DFT results

vdW-DF2 predicts that Ba3GeS5 (Pnma) has a theoretical E_gap of 1.73 eV. Experimentally, it has a band gap of 3.0 eV (orthorhombic, single crystal). r2SCAN predicts that alpha-ZrSi (Pnma) has a cell parameter a of 7.014 angstrom and a unit-cell parameter b of 3.789 angstrom. When it is measured, a = 6.993, b = 3.784, c = 5.3 Å (powder, Debye-Scherrer XRD, on the paper's own axes). PBE+D3 gives trigonal Pb5Ge3O11 (P3, no. 143) an incompressibility of 29 GPa. Measurements on it find a bulk modulus of 39.51 GPa (trigonal, single crystal, 298 K, Hill average of single-crystal constants, adiabatic, ultrasonic pulse). BEEF-vdW predicts that cubic KTaO3 (Pm-3m, no. 221) has a cell parameter a of 4.034 angstrom. When it is measured, a = 3.98 Å (cubic). r2SCAN+rVV10 gives NaV2O4 (C2/c) an atomic volume of 11.5 Å^3/atom. When it is measured, the volume is 11.58 Å³/atom (293 K, diffraction). r2SCAN predicts that Ti2GaN MAX phase has an atomic volume of 12.9 Å^3/atom. PBE0 predicts that cubic Pd2ZrGa (Fm-3m, no. 225) has a cell parameter a of 6.409 angstrom. Measurements on it find a = 6.375 Å (polycrystal, powder XRD). r2SCAN gives A15 Cr3Ga (Pm-3n) (remark: in its own antiferromagnetic order) a magnetic moment per atom of 0.00 μ_B/atom. revPBE gives orthorhombic Ba2YCu3O7 (remark: without LO-TO splitting) a top zone-centre optical mode of 538 cm^-1. r2SCAN predicts that hexagonal Zr5Ge3 (P63/mcm, no. 193) has an atomic volume of 19.9 Å^3/atom. rVV10 predicts that fluorapatite (Ca5(PO4)3F) has an atomic volume of 12.7 Å^3/atom. When it is measured, the volume is 12.52 Å³/atom (diffraction). MACE-MPA-0 (a learned potential that was trained on PBE), at its own relaxed structure and not DFT's gives ThO2 (Fm-3m) an atomic volume of 14.7 Å^3/atom. In the lab, ThO2 (Fm-3m) shows a volume of 14.57 Å³/atom (diffraction). PBE gives monoclinic Ti3O5(OH)2 (C2/m, no. 12) an atomic volume of 12.0 Å^3/atom. As measured, it has a volume of 11.31 Å³/atom (300 K, diffraction). BEEF-vdW predicts that orthorhombic Cs2CdGe3Se8 (P212121, no. 19) has an atomic volume of 35.6 Å^3/atom. Measurements on it find a volume of 31.10 Å³/atom (293 K, diffraction). r2SCAN+rVV10, harmonic predicts that rhombohedral Sn4As3 (R-3m, no. 166) (remark: the same as without the splitting, since it is a metal in r²SCAN+rVV10) has a highest zone-centre mode frequency (LO/TO splitting included) of 172 cm^-1. BEEF-vdW predicts that MgBr2 (P-3m1) has a cell parameter a of 3.914 angstrom and a unit-cell parameter c of 6.631 angstrom. When MgBr2 (P-3m1) is measured, a = 3.841 Å (CdI2 type). PBEsol predicts that cubic perovskite BaTiO3 has a cell parameter a of 3.971 angstrom. Measurements on it find a = 3.98 Å (E2_1 (perovskite type)). BEEF-vdW predicts that trigonal Bi4GeTe7 (P-3m1, no. 164) has a theoretical E_gap of 0.71 eV. Experimentally, Bi4GeTe7 (P-3m1) has a band gap of 0.21 eV (powder, temperature dependence of resistivity in the intrinsic region). rVV10 gives elpasolite Cs2NaFeCl6 a theoretical E_gap of 0.72 eV. Experiment gives Cs2NaFeCl6 (Fm-3m) a band gap of 2.48 eV (cubic ordered double perovskite, single crystal, 90 K, optical absorption). RPBE gives Pb5(PO4)3Cl (P63/m) an electronic contribution to the dielectric constant of 4.06. HSEsol gives chalcopyrite CuAlTe2 a theoretical direct band gap of 2.24 eV. Measurements on CuAlTe2 (I-42d) find a band gap of 2.06 eV. r2SCAN+rVV10 predicts that rutile SnO2 (P42/mnm) has a longitudinal sound velocity of 7.04 km/s, a transverse sound speed cT of 3.76 km/s and a ΘD of 532 K. In experiments on it, the longitudinal speed of sound is 7.05 km/s, the transverse speed of sound is 3.4 km/s (cassiterite) and the Debye temperature is 563 K (rutile). PET-OMat (a learned potential that was trained on PBE), at its own relaxed structure and not DFT's predicts that rocksalt TaC (Fm-3m, no. 225) has a ΔHf of -0.59 eV per atom. Experiment gives it a formation enthalpy of -34.2 kcal/mol (NaCl type, 298 K). r2SCAN+D4 predicts that marcasite-type RuP2 (Pnnm) has an atomic volume of 14.4 Å^3/atom. Experiment gives it a volume of 14.42 Å³/atom (diffraction).